DFT results

[r²SCAN+D3(BJ)-ATM] Al₅GaP₅As [P1]: conduction-band effective mass = 0.32 mₑ
[HSEsol] hafnium zirconium nitride HfZr₂N [Cmc2₁]: computed electronic band gap = 0.00 eV
[GGA-PBEsol] intermetallic Co₃Pt₁₃ [Amm2], neutral Pt_Co defect (next to 2 Co and 10 Pt), Co-rich limit, 32-atom supercell: defect formation enthalpy ΔH_f = 0.26 eV
[r²SCAN+D3(BJ)] gallium sulfide GaS [C2/m]: volume = 21.6 Å3/atom [experiment: GaS (P63/mmc): volume = 21.57 Å³/atom (diffraction)]
[rVV10] Nb₃WSeTe₇ [Cm], Sb_Nb defect (site 2 of 3), 1 of 9 replaced: unit-cell edge length a = 6.412 Å, length of lattice vector b = 3.705 Å, c-axis length = 27.89 Å, doped-site bond distance d_avg, averaged over the 6 nearest neighbours = 3.053 Å, relative change in mean atomic volume = 2.385 %
[PET-OMAD-S (machine-learned potential)] Ag₂ZnGeS₄(010) slab [Pmn2₁], 13.9 Å thick film: surface energy per unit area = 0.23 J/m²
[GGA-PBEsol] ordered AlAs₀.₅Sb₀.₅ [Amm2]: volume = 20.5 Å3/atom
[r²SCAN] ordered Mg₂.₅Zn₀.₅In [C2/m], Sn_In defect, 1 of 8 replaced: average DOS within approximately ±0.4 eV of the Fermi level = 0.356 states/eV per atom
[GGA-PBEsol] titanium tungsten boride Ti₂WB₂ [P4/mbm]: lowest optical phonon frequency at Γ (imaginary shown as negative) = 148.1 cm^-1
[GFN1-xTB (tight binding)] B₆N₃P₂As [P3m1], neutral P_B defect (site 5 of 6), calculated in a cell of 48 atoms: average DOS within approximately ±0.4 eV of the Fermi level = 0.025 states/eV per atom
[GGA-PBEsol] intermetallic Sc₃Au₂CuZn₃(101̄0) slab [P6̄2m], 6.1 Å thick film: average DOS within approximately ±0.2 eV of the Fermi level = 0.938 states/eV per atom
[HSE] intermetallic LaIrSn(101̄0) slab [P6̄2m], 12.9 Å thick film (remark: doubtful: it includes the strain energy of another functional's geometry): surface energy per unit area = 1.17 J/m²
[PET-OMat-S (machine-learned potential)] DyCuOSe [P4/nmm], (100) surface, 3.8 Å film (remark: not the ground state): surface energy per unit area = 0.59 J/m²
[GGA-PBEsol] FrRhF6 [R-3]: volume = 18.5 Å3/atom
[GGA-PBEsol] Zr6In2N [Fm-3m], P substituting for N, 1 in 4: average DOS within approximately ±0.4 eV of the Fermi level = 0.967 states/eV per atom
[GGA-PBEsol] intermetallic Ni₃CuAl₂ [P4/mmm]: average DOS within approximately ±0.2 eV of the Fermi level = 0.502 states/eV per atom